Computed values

crystal; space group; case; expt.; functional; computed VBM–CBM gap [eV]
TiSnSi2O8; P3; at 1.5 GPa; -; GW (G0W0 from PBE); 6.39
wurtzite beryllium oxide; P6_3mc; (10-10) in-plane biaxial strain of +0.8%; unstrained BeO (wurtzite, P63mc): band gap 10.6 eV; HSE; 9.36